LDA gives CdHgSSe [P3m1] a volume of 25.9 Å³/atom.
In the lab, unstrained NaBr (Fm-3m) shows a static permittivity of 6.4 (table mostly at 300 K). PBE gives B1 sodium bromide ((001) biaxial strain, ε = -1.2%) a static permittivity of 6.8.
Experimentally, unstrained NbN (Fm-3m) has a band gap of 0 eV (a metal, no gap). r²SCAN gives δ′-NbN [P63/mmc] (+1% uniaxial strain along [0001]) a theoretical band gap of 0.00 eV.
PET-OMAD-S+D3(BJ) (machine-learned potential) predicts that PbSi5C6 [P31m] has an elastic constant C44 of 125.2 GPa, a Poisson's ratio (Hill average) of 0.200, a longitudinal speed of sound in a polycrystal of 8.805 km/s, a transverse speed of sound in a polycrystal of 5.391 km/s and an elastic Debye temperature of 792.7 K.